Simulation summary

calcite-type iron(II) carbonate was studied in DFT (PBEsol) (remark: doubtful), where its DOS near EF (about ±0.4 eV) equals 0.628 states/eV per atom and its DOS spin polarization near EF equals -99.97 %.
Within MACE-MPA-0 (machine-learned potential), a neutral native rhodium interstitial (Rh_i) in Al2Rh (P4/mmm, #123) (24-atom supercell, Al-rich conditions) is found to have a defect formation enthalpy ΔHf of -0.11 eV.
Within r2SCAN meta-GGA, CsRbPdBrCl5 (Imm2) is found to have an average nearest-neighbor distance for bromine atoms of 2.473 angstrom.
Within PBE+D3, the (100) surface plane of calcium pernitride (CaN2) (I4/mmm, #139) (film 3.6 angstroms in thickness) is found to have a DOS near EF (about ±0.2 eV) of 0.457 states/eV per atom.
A neutral native lanthanum interstitial (La_i) in MgLa6In (Cm, #8) (periodic cell with 24 atoms) was studied in r2SCAN meta-GGA, where its DOS near EF (about ±0.4 eV) equals 1.183 states/eV per atom.
Within rev-vdW-DF2, an oxygen atom occupying a nitrogen lattice site (ON) (site 5 of 8) in SiGe5N8 (Pm, #6) (dopant: O, 12.5%) is found to have a computed maximum gap around the Fermi energy of 1.321 eV and a computed energy separation between the highest filled and lowest empty states of 0.000 eV.
potarite (PdHg) (P4/mmm, #123) was studied in DFT (PBEsol), where its computed bandgap equals 0.00 eV.
WMoGeSi3 (P4mm, #99) was studied in DFT-LDA, where its DOS near EF (about ±0.4 eV) equals 0.159 states/eV per atom.
caesium lead bromide (CsPbBr3) (Amm2, #38) was studied in DFT (PBEsol), where its a equals 5.953 angstrom, its lattice parameter b equals 11.48 angstrom, its unit-cell parameter c equals 11.48 angstrom, its volumetric mass density equals 4.910 g/cc, its average nearest-neighbor distance equals 3.104 angstrom and its mean Cs–neighbor distance (8 nearest neighbors) equals 3.857 angstrom. Measurements on CsPbBr3 (orthorhombic, Pnma) find a density of 4.86 g/cm³.
PbSnSTe (R3m) was studied in PET-OMAD-S (machine-learned potential), where its elastic modulus C44 equals 41.00 GPa, its Poisson's ratio (Voigt–Reuss–Hill average) equals 0.289, its longitudinal acoustic velocity (polycrystalline average) equals 3.277 km s⁻¹, its polycrystalline transverse sound velocity equals 1.784 km s⁻¹ and its θD^el equals 194.4 K.
Within DFT (PBE), a neutral Li vacancy (10-fold site) in Li6O2ClBr (P4/mmm) (30-atom cell) is found to have an average outward breathing displacement of the defect's nearest neighbours of 0.119 angstrom and a largest displacement of a host atom of 0.134 angstrom.
Within DFT (PBE), a neutral oxygen monovacancy (VO) (3-fold site) in zirconium(IV) oxide (ZrO2) (Pca21, #29) (24-atom supercell, O-rich conditions) (remark: doubtful: it includes the strain energy of another functional's geometry) is found to have a defect formation enthalpy ΔHf of 6.01 eV.
Within PET-OMat-S (machine-learned potential), a silver atom occupying a cadmium lattice site (AgCd) in CdGa2GeN4 (I-4, #82) (+1.5% biaxial strain in the (001) plane, 1/4 doping) is found to have a substitution energy E_sub of 1.87 eV.
Within SCAN, a boron atom occupying a germanium lattice site (BGe) (site 1 of 3) in Ge3Si3N8 (Cc, #9) (1 in every 6 substituted) is found to have a total spin moment ms of the cell of 1 μB and a maximum atom-resolved spin moment of 0.240 μB.
Within DFT (PBE), a (100) slab of HfZrSi2 (thickness: approx. 11 Å, indexing: ordered cell) is found to have an a of 3.801 angstrom, a lattice parameter b of 6.960 angstrom, an average nearest-neighbor distance of 2.623 angstrom and a thickness t measured between outermost atomic centres of 9.098 angstrom.
WMoN2 (P3m1, #156) was studied in PET-OMAD-S (machine-learned potential), where its formation energy per atom equals -0.28 eV per atom.
The (11-20) surface plane of ZnHgTe2 (R3m, #160) (film 6.8 angstroms in thickness) was studied in SevenNet-l3i5 (machine-learned potential), where its surface energy equals 0.14 J/m².
Within PBE+D3(BJ), a 2D slab of HfSTe (P3m1, #156) (3-layer) is found to have a DOS near EF (about ±0.2 eV) of 0.222 states/eV per atom.
rutile vanadium(IV) oxide (P42/mnm, #136) was studied in DFT (PBE), where its DOS near EF (about ±0.2 eV) equals 0.515 states/eV per atom, its DOS spin polarization near EF equals 96.47 % and its maximum atom-resolved spin moment equals 0.839 μB.
Within PBEsol+U, CaZnO2 (P3m1, #156) is found to have a computed maximum gap around the Fermi energy of 1.862 eV and a computed energy separation between the highest filled and lowest empty states of 1.862 eV.
The (110) surface of VFe (Pm-3m) (12.0 Å film) was studied in DFT (PBEsol), where its DOS near EF (about ±0.2 eV) equals 1.137 states/eV per atom, its DOS spin polarization near EF equals 43.23 % and its maximum atom-resolved spin moment equals 0.864 μB.
Within DFT (PBEsol), Hg3ZnS2Se2 (Pmm2, #25) is found to have a mean atomic volume of 25.4 Å3/atom.
Within SevenNet-0 (machine-learned potential), an indium atom occupying a cadmium lattice site (InCd) in CdSnS3 (R-3, #148) (1 in every 6 substituted) is found to have a substitution energy E_sub of -0.09 eV.
BST 50/50 (BaSrTi2O6) (Fm-3m, #225) was studied in DFT (PBEsol), where its volumetric mass density equals 5.646 g/cc, its average nearest-neighbor distance equals 2.135 angstrom, its a equals 7.885 angstrom, its mean Sr–neighbor distance (12 nearest neighbors) equals 2.788 angstrom and its mean Ba–neighbor distance (12 nearest neighbors) equals 2.788 angstrom.
α-quartz GeO2 (P3221) was studied in SevenNet-0 (machine-learned potential), where its largest normal-mode wavenumber at the simulation cell's Brillouin-zone center equals 876.1 1/cm.
Within PBE+D3, Zn6Te2SSe3 (C2, #5) is found to have a formation energy per atom of -0.65 eV per atom.
Within DFT (PBE), L12-ordered CoPd3 is found to have a DOS near EF (about ±0.4 eV) of 1.438 states/eV per atom, a DOS spin polarization near EF of -62.52 % and a maximum atom-resolved spin moment of 2.051 μB. In the lab, CoPd3 (alloy, Fm-3m) shows an ordered moment of 2 μB (for Co, neutron diffuse scattering).
alpha-Si3N4 (P31c) was studied in DFT (PBE), where its a equals 7.834 angstrom and its unit-cell parameter c equals 5.678 angstrom. Experimentally, it has a = 7.818, c = 5.591 Å (α, single crystal, X-ray diffraction).
The (110) surface of chalcopyrite MgSiP2 (I-42d) (12.2 Å film) was studied in HSE06@PBE, where its computed minimum direct band gap equals 1.910 eV. In the lab, bulk MgSiP2 (chalcopyrite, I-42d) shows a band gap of 2.03 eV (298 K, pseudodirect, E perpendicular to c, photoconductivity).
Within HSE06@PBE, the (001) surface of alpha-cristobalite SiO2 (P41212) (8.9 Å film) is found to have a computed minimum direct band gap of 5.508 eV. Experiment gives bulk SiO2 (P42/mnm) an optical gap of 8.75 eV (single crystal, 290 K, optical absorption threshold).
Within PW91, the (110) surface plane of niobium monophosphide (NbP) (I41md, #109) (film 8.2 angstroms in thickness) is found to have an ionization energy of 3.97 eV.
Within DFT (PBEsol), the (100) surface plane of AgNiIn (I4mm, #107) (film 9.4 angstroms in thickness) is found to have a surface energy of 1.17 J/m².